We ran r2SCAN on CMoV [P3m1] and found that its elastic Debye temperature θD is 655.2 K. Experimentally, ZnO (P63mc) has a Debye temperature of 416 K. When wurtzite zinc(II) oxide [P6₃mc] is calculated with PET-OMAD-S (machine-learned potential), the elastic Debye temperature θD is 382.2 K. Experimentally, ZnS (phase not stated) has a Debye temperature of 306 K (298 K, from elastic constants, from room-temperature elastic constants). We ran PBEsol on wurtzite ZnS [P63mc] and found that its elastic Debye temperature θD is 352.5 K. We ran r2SCAN on RuCuTi2 [P4/mmm] and found that its elastic Debye temperature θD is 420.9 K. We ran PBEsol on In3PAsSb [Imm2] and found that its elastic Debye temperature θD is 231.4 K. We ran PBEsol on anti-CdCl2-type caesium oxide [R3̄m] (at 3 GPa) and found that its elastic Debye temperature θD is 148.3 K. In the lab, ZnTe (zinc blende, F-43m) at ambient pressure shows a Debye temperature of 215 K (effective value from Lamb-Mössbauer factor, 67Zn Mössbauer recoil-free fraction). We ran PBEsol on hexagonal zinc telluride [P6₃mc] (at 4.5 GPa) and found that its elastic Debye temperature θD is 220.1 K. When L10 PdZn [P4/mmm] is calculated with PBEsol, the elastic Debye temperature θD is 329.2 K. When Al₂IrRh [P4/mmm] is calculated with r2SCAN, the elastic Debye temperature θD is 451.5 K. We ran LDA on AsRbSn [P6₃mc] and found that its elastic Debye temperature θD is 205.6 K. Experiment gives MoP (P-6m2) a Debye temperature of 573 K (hexagonal WC-type, single crystal, calorimetric, specific heat). We ran PBEsol on molybdenum phosphide [P6̄m2] and found that its elastic Debye temperature θD is 604.3 K. In experiments on V (Im-3m), the Debye temperature is 390 K (bcc, mean value). When vanadium [Im3̄m] is calculated with PBE, the elastic Debye temperature θD is 364.0 K. When Ta2RuCu [P4mm] is calculated with PBEsol, the elastic Debye temperature θD is 340.4 K. When Ga₂InN₃ [P3m1] is calculated with PBEsol, the elastic Debye temperature θD is 500.1 K. We ran PBEsol on CuRhTi₂ [P4/mmm] and found that its elastic Debye temperature θD is 319.0 K. When PtBi (P63/mmc) is measured, the Debye temperature is 157.6 K (single crystal, calorimetric, T^3 term of the low-temperature heat capacity in 0.1 T). When NiAs-type PtBi [P63/mmc] is calculated with PBEsol, the elastic Debye temperature θD is 177.5 K. When AlBN₂ [P4̄m2] is calculated with PET-OMAD-S (machine-learned potential), the elastic Debye temperature θD is 1150 K. We ran PBEsol on matlockite-type BaBrF [P4/nmm] and found that its elastic Debye temperature θD is 216.0 K. We ran PBEsol on Li2AlZn [Pmma] (2 + 2 superlattice) and found that its elastic Debye temperature θD is 500.8 K. In the lab, Cu (Fm-3m) shows a Debye temperature of 315 K (fcc, 298 K). We ran LDA on Cu [Fm-3m] and found that its elastic Debye temperature θD is 406.7 K. We ran PBEsol on Si₃Sn [P4̄m2] (under biaxial strain of -0.75% in the (001) plane) and found that its elastic Debye temperature θD is 410.4 K. When Bi₂CaMg₂ [P3̄m1] is calculated with PBEsol, the elastic Debye temperature θD is 219.3 K. When AuCuSn₂ [P3̄m1] is calculated with revPBE, the elastic Debye temperature θD is 185.7 K. We ran PBEsol on CMoSiV [P3m1] and found that its elastic Debye temperature θD is 607.4 K. When Ag2BrCl [P4/mmm] is calculated with optB88-vdW, the elastic Debye temperature θD is 142.2 K. When AlCo₂Ta [P4/mmm] is calculated with r2SCAN, the elastic Debye temperature θD is 447.8 K. When BaAlSiH [Cm] is calculated with PBEsol, the elastic Debye temperature θD is 389.6 K. We ran PBEsol on AlHSiSr [P3m1] and found that its elastic Debye temperature θD is 454.3 K. When HgTe₃Zn₂ [I4̄m2] is calculated with PBEsol, the elastic Debye temperature θD is 186.5 K. When MoNNb [P3m1] is calculated with PBEsol, the elastic Debye temperature θD is 475.1 K. We ran PBEsol on B₂VZr [P4/mmm] and found that its elastic Debye temperature θD is 644.6 K. When AgBr₄Rb₃ [Pm3̄m] is calculated with PBEsol, the elastic Debye temperature θD is 140.7 K.